Calculations on 3R-CS2Ta2 with PBE yield an average volume per atom of 17.9 A^3/atom.
With r2SCAN, we obtain for tetragonal Ga2OsSc in P4/mmm, tetragonal an average volume per atom of 16.2 A^3/atom.
With r2SCAN+rVV10, we obtain for monoclinic Cu2Na3P3Si in C2/m, monoclinic an average volume per atom of 17.1 A^3/atom.
Calculations on cubic Cs2F6TlV in Fm-3m, cubic with PBE yield an average volume per atom of 20.7 A^3/atom. When it is measured, the volume is 19.68 Å³/atom (diffraction).
Calculations on FeO in C2/c with HSE06 yield an average volume per atom of 10.2 A^3/atom. Experiment gives FeO (R-3m) a volume of 10.05 Å³/atom (10 K, diffraction).
With r2SCAN+D4, we obtain for monoclinic AsS2Sb2 in C2/m, monoclinic an average volume per atom of 24.7 A^3/atom. Measurements on it find a volume of 24.04 Å³/atom (diffraction).
With r2SCAN+U, we obtain for LiCoPdF6 in R3 an average volume per atom of 12.1 A^3/atom.
With r2SCAN+U+rVV10, we obtain for K4VBr6 in Im-3m an average volume per atom of 35.1 A^3/atom.